Calculated properties

1. SnHfZn2O6 [R3]: GGA-PBE (remark: doubtful: it includes the strain energy of another functional's geometry) ΔE<sub>f</sub> -2.03 eV per atom
2. Tl<sub>6</sub>AsSbO<sub>6</sub> [Cm]: GGA-PBE ΔE<sub>f</sub> -0.85 eV per atom
3. ZnSe [P6<sub>3</sub>/mmc]: PBE+D3(BJ) ΔE<sub>f</sub> -0.41 eV per atom; vs experiment: ZnSe (F-43m): formation enthalpy = -160 kJ/mol (298 K, thermochemical tables)
4. ZnTi<sub>4</sub>GeC<sub>2</sub> [P-6m2]: GGA-PBE ΔE<sub>f</sub> -0.72 eV per atom
5. LuCsSeTe [Pmm2]: PET-MAD-S 1.6 (machine-learned potential) ΔE<sub>f</sub> -1.47 eV per atom
6. V<sub>2</sub>SrAs<sub>2</sub>O<sub>10</sub> [Fdd2]: PBE+U ΔE<sub>f</sub> -2.30 eV per atom
7. PtSeTe [P3m1]: PET-OMat-S (machine-learned potential) (remark: doubtful: it includes the strain energy of another functional's geometry) ΔE<sub>f</sub> -0.38 eV per atom
8. ZnCu<sub>2</sub>O<sub>4</sub> [I4<sub>1</sub>/amd]: GGA-PBEsol ΔE<sub>f</sub> -0.75 eV per atom
9. Al<sub>2</sub>NP [Cm]: PBEsol+D3 ΔE<sub>f</sub> -0.84 eV per atom
10. Cr4C3N [Pm-3m]: GGA-PBEsol (remark: not the ground state) ΔE<sub>f</sub> -0.07 eV per atom
11. Ga4SbAs2P [P-42m]: PET-OMat-S (machine-learned potential) ΔE<sub>f</sub> -0.27 eV per atom
12. LaB<sub>6</sub> [Pm-3m]: PET-MAD-S 1.6 (machine-learned potential) ΔE<sub>f</sub> -0.61 eV per atom; vs experiment: formation enthalpy = -400 kJ/mol (cubic hexaboride)
13. MoWO<sub>6</sub> [P4mm]: GGA-PBEsol (remark: doubtful: it includes the strain energy of another functional's geometry) ΔE<sub>f</sub> -2.08 eV per atom
14. La<sub>2</sub>CH<sub>2</sub> [I-4m2]: PET-OMat-S (machine-learned potential) ΔE<sub>f</sub> -0.18 eV per atom
15. LuYAl2O6 [P4/mmm]: GGA-PBEsol ΔE<sub>f</sub> -3.28 eV per atom
16. Fe2GeSi [P-6m2]: AM05 (remark: doubtful: it includes the strain energy of another functional's geometry) ΔE<sub>f</sub> -0.27 eV per atom
17. Ni<sub>5</sub>Mn<sub>2</sub>Na<sub>5</sub>O<sub>12</sub> [C2]: PBE+U ΔE<sub>f</sub> -1.55 eV per atom
18. ZnV<sub>2</sub>LiO<sub>6</sub> [R3]: PBE+U ΔE<sub>f</sub> -2.27 eV per atom
19. β-Si<sub>3</sub>N<sub>4</sub> [P6<sub>3</sub>/m], started as P63/m: MACE-MPA-0+D3(BJ) (machine-learned potential) ΔE<sub>f</sub> -1.29 eV per atom; vs experiment: formation enthalpy = -828 kJ/mol, or -1.226 eV/atom (powder, 298.15 K, fluorine combustion calorimetry)
20. InSbAlAs<sub>3</sub> [Imm2]: PET-OMAD-S (machine-learned potential) ΔE<sub>f</sub> 0.02 eV per atom
21. MoWS<sub>4</sub> [P-6m2]: rVV10 ΔE<sub>f</sub> -0.93 eV per atom
22. Ge<sub>2</sub>BiSb<sub>3</sub>Te<sub>8</sub> [Pm]: r²SCAN ΔE<sub>f</sub> 0.03 eV per atom
23. SnAlMn<sub>6</sub>C<sub>2</sub> [P4/mmm]: GGA-PBEsol ΔE<sub>f</sub> -0.19 eV per atom
24. AsTaF<sub>8</sub> [Cmmm]: PBE+D3(BJ) ΔE<sub>f</sub> -2.55 eV per atom
25. LiInB2C2 [P-3m1]: GGA-PBEsol ΔE<sub>f</sub> 0.05 eV per atom
26. PtCuAl4 [I422]: r²SCAN (remark: doubtful: it includes the strain energy of another functional's geometry) ΔE<sub>f</sub> -0.46 eV per atom
27. WFe<sub>3</sub>Sb<sub>4</sub> [P2/m]: MACE-MPA-0 (machine-learned potential) ΔE<sub>f</sub> 0.22 eV per atom
28. Bi<sub>2</sub>Na [Fd-3m]: GGA-PBEsol (remark: doubtful) ΔE<sub>f</sub> -0.14 eV per atom
29. MnSe [Fm-3m]: GGA-PBEsol (remark: not the ground state; doubtful) ΔE<sub>f</sub> -0.26 eV per atom; vs experiment: formation enthalpy = -154.9 kJ/mol
30. Cu<sub>3</sub>Mg<sub>2</sub>O<sub>5</sub> [R3m]: GGA-PBE ΔE<sub>f</sub> -1.30 eV per atom
31. Mg2AsBr [R3m]: PBE+D3(BJ) ΔE<sub>f</sub> -0.75 eV per atom
32. Mg<sub>5</sub>Ag<sub>3</sub> [Amm2]: PET-OMat-S (machine-learned potential) ΔE<sub>f</sub> -0.14 eV per atom